Simulation summary

[r2SCAN] hexagonal Laves phase FeBe₂: calculated band gap = 0.00 eV; vs measured: band gap 0 eV (a metal, no gap)
[HSE06] La₂CuTiO₆ [C2/c]: average volume per atom = 12.1 Å³/atom
[r2SCAN+rVV10] Cs₁₈CrAs₁₄O₄I₁₀ [P1]: ρ = 4.26 g cm⁻³, signed distance to the hull of all other phases (positive above) = 48 meV atom⁻¹, cohesion energy = 3.11 eV/atom
[r2SCAN+rVV10] IrWO5 [P21/c]: enthalpy of formation = -1.65 eV/atom
[PBEsol+DMFT at 600 K] α-NiS [P63/mmc], double counting: following, kelvin: 600: DMFT magnetic-ion character of the band-edge states (lesser of the two edge values, 0 if there is no gap or a broad band defines it) = 0.00 %
[r2SCAN] Zr₆Ni₁₈CuAl₁₄ [Pm3̄]: enthalpy of formation = -0.57 eV/atom
[r2SCAN] Cu₂IrWRe₂S₈ [I4̄2m], (211) surface (remark: perhaps lowered by a distortion): specific surface energy = 1.06 J/m²
[r2SCAN+U] CoGaGeO₅ [P1̄]: average volume per atom = 10.2 Å³/atom
[r2SCAN] MnGe2 [I4/mcm], (110) surface: specific surface energy = 0.99 J/m²
[r2SCAN] FeCuGa [Cmcm]: average volume per atom = 12.7 Å³/atom
[r2SCAN+U] KFe2(HSeO3)(SeO3)3 [P2]: enthalpy of formation = -1.26 eV/atom
[r2SCAN+U] In₂TiF₆ [P3̄m1]: enthalpy of formation = -2.85 eV/atom
[r2SCAN+U] Cu₂Co₃O₄ [Pc]: ρ = 5.72 g cm⁻³, signed distance to the hull of all other phases (positive above) = 54 meV atom⁻¹
[r2SCAN+U] MnFe₃O₂(PO₄)₂ [C2]: ρ = 4.09 g cm⁻³, signed distance to the hull of all other phases (positive above) = 23 meV atom⁻¹
[r2SCAN] Ti3Fe3GaSi2 [P-62m]: net spin moment = 0.00 Bohr magnetons per atom
[r2SCAN+rVV10] SnO [P21/c]: average volume per atom = 19.1 Å³/atom; vs measured: SnO (P4/nmm): volume 18.13 Å³/atom (296 K, diffraction)
[r2SCAN] LiTlGe₇ [P4̄3m]: enthalpy of formation = 0.08 eV/atom
[r2SCAN+U] Fe₂MoO₆ [R3m]: ρ = 4.08 g cm⁻³, signed distance to the hull of all other phases (positive above) = 112 meV atom⁻¹
[r2SCAN] CsCrN₂ [Fd3̄m]: average volume per atom = 17.2 Å³/atom
[r2SCAN] HfNbFe3Rh [P63mc]: average volume per atom = 14.6 Å³/atom
[r2SCAN+U] Mn₂WO₅ [P1̄]: max. atomic moment = 4.14 μB, saturation magnetic polarisation J_s = 0.00 T, FM stabilisation energy against the most favourable competing order = -29 meV per magnetic atom
[r2SCAN] Pd₂Pt₂In [C2/c], (111̄) surface: specific surface energy = 1.51 J/m²
[r2SCAN] Mo₂FeCoPt₄ [P4/mmm]: ρ = 15.66 g cm⁻³, signed distance to the hull of all other phases (positive above) = 44 meV atom⁻¹, cohesion energy = 5.72 eV/atom, N(E_F) = 0.45 per eV per atom
[r2SCAN] Hf₂Mn₃Si [P6₃/mmc], (202̄3) surface: specific surface energy = 2.41 J/m²